Computed values

With r²SCAN, we obtain for neutral antisite Ta on the Ge sublattice in Ge1 Si3 Ta1 Ti3 (Pmm2) (supercell size: 32 atoms) a density of states N(E) averaged over approximately EF ± 0.4 eV of 0.597 states/eV per atom.

With optB86b-vdW, we obtain for 2H-tantalum disulfide (P63/mmc) (remark: doubtful: it includes the strain energy of another functional's geometry) a formation energy of -1.2 eV per atom. Experiment gives TaS2 (P63/mmc) a formation enthalpy of -1.223 eV/atom (powder, Kubaschewski's thermochemical tables).

Calculations on a Te-on-Br substitution in Br1 P1 Ru2 S2 (P21) (1 of 4 replaced) with GGA-PBEsol (remark: doubtful) yield a density of states N(E) averaged over approximately EF ± 0.4 eV of 0.275 states/eV per atom.

Calculations on the Hf1 Se1 (11-20) surface (P-6m2) (slab thickness = 7.0 Å) with r²SCAN yield a VBM depth below vacuum of 3.6 eV.

Calculations on ZrTiO4 (P2/c) with SevenNet-0+D3(BJ) (machine-learned potential) yield an average volume per atom of 13 Å^3/atom.

With GGA-PBEsol, we obtain for a neutral Zn vacancy in zincblende zinc selenide (F-43m) (supercell size: 32 atoms) an average outward displacement of the defect's nearest neighbors of -0.159 Å and a maximum change in position of a host atom of 0.159 Å.

With r²SCAN, we obtain for a Zn-on-Si substitution (10-fold site) in Co1 Ni1 Si4 (R-3m) (1 of 16 replaced) a substitution energy E_sub of 1.0 eV.

Calculations on a Te-on-As substitution (site 2 of 2) in ordered AlP0.25As0.75 (Pmm2) (1 of 12 replaced) with r²SCAN (remark: doubtful) yield a substitution energy E_sub of 1.5 eV.

With r²SCAN, we obtain for the (10-10) surface of wurtzite AlN (P63mc) (10.8 Å film) a VBM depth below vacuum of 5.8 eV. As measured, AlN (P63mc) has an ionisation energy of 9.5 eV (air-exposed epitaxial film, unchanged after sputter and anneal, synchrotron ARUPS).

With PET-OMat-S (machine-learned potential), we obtain for a neutral Br vacancy in ordered CsCl0.5Br0.5 (P4/mmm) (32-atom supercell, referenced to the pure elements) an energy of formation of 3.7 eV.

Calculations on Ag1 Se3 (Im-3m) with WC (remark: doubtful) yield a density of states N(E) averaged over approximately EF ± 0.4 eV of 0.485 states/eV per atom.

Calculations on the Al1 As3 Ga1 In1 (10-10) surface (P63mc) (slab thickness = 7.1 Å) with HSE06@PBE yield a VBM depth below vacuum of 5.3 eV.

Calculations on neutral O in an interstitial position in B1 Cu2 Ga1 Se4 (I-4) (32-atom supercell, referenced to the pure elements) with MACE-MPA-0 (machine-learned potential) yield an energy of formation of -1.3 eV.

Calculations on a Hg-on-B substitution in Al1 As3 B1 Ga1 (C2221) (1 of 4 replaced) with GGA-PBE yield a unit-cell parameter a of 5.498 Å, a length of lattice vector b of 16.77 Å, a c-axis lattice parameter of 5.540 Å, an average distance from the dopant site to its 4 nearest neighbors of 2.580 Å and a change in cell volume per atom of 6.481 %.

With GGA-PBEsol, we obtain for a C-on-N substitution (site 1 of 3) in Hf1 N3 Ti1 Zr1 (Imm2) (x_C = 16.7%) a unit-cell parameter a of 3.145 Å, a length of lattice vector b of 4.469 Å, a c-axis lattice parameter of 9.428 Å, an average distance from the dopant site to its 6 nearest neighbors of 2.208 Å and a change in cell volume per atom of 1.252 %.

With LDA, we obtain for a thin film exposing the (001) face of Al2 Cu1 Mg1 (around 7 Å in thickness) a density of states N(E) averaged over approximately EF ± 0.2 eV of 0.475 states/eV per atom.

Calculations on the Ba1 Ca2 F6 (010) surface (Immm) (slab thickness = 11.7 Å) with PET-MAD-S 1.6 (machine-learned potential) yield a surface energy per unit area of 0.9 J/m^2.

With GGA-PBE, we obtain for MgAgAs-type TiPtGe a unit-cell parameter a of 5.988 Å. In the lab, TiPtGe (F-43m) shows a = 5.935 Å (powder, diffraction).

With rev-vdW-DF2, we obtain for neutral antisite S on the Se sublattice (site 1 of 3) in ordered Sb2S0.5Se1.5Te (P1) (supercell size: 30 atoms) an average outward displacement of the defect's nearest neighbors of -0.036 Å and a maximum change in position of a host atom of 0.053 Å.

With r²SCAN, we obtain for a Ga-on-Nb substitution in C4 Nb1 Si3 (P3m1) (1 of 4 replaced) a unit-cell parameter a of 3.126 Å, a c-axis lattice parameter of 10.57 Å, an average distance from the dopant site to its 4 nearest neighbors of 2.040 Å and a change in cell volume per atom of -0.964 %.

With mBJ, we obtain for ordered CdAl0.5Ga1.5S4 (C2) an electron effective mass of 0.31 m₀.

With LDA, we obtain for a sheet of 3R-MoS2 (R3m) (1 layer) a theoretical band gap Eg of 1.9 eV.

With vdW-DF-cx, we obtain for Cu2 Ni1 (Immm) (remark: doubtful: it includes the strain energy of another functional's geometry) a formation energy of 0.0 eV per atom.

With revPBE, we obtain for FeO (iron(II) oxide) (P42/mmc) (remark: not the ground state) a magnetic moment of 1.0 μB/atom.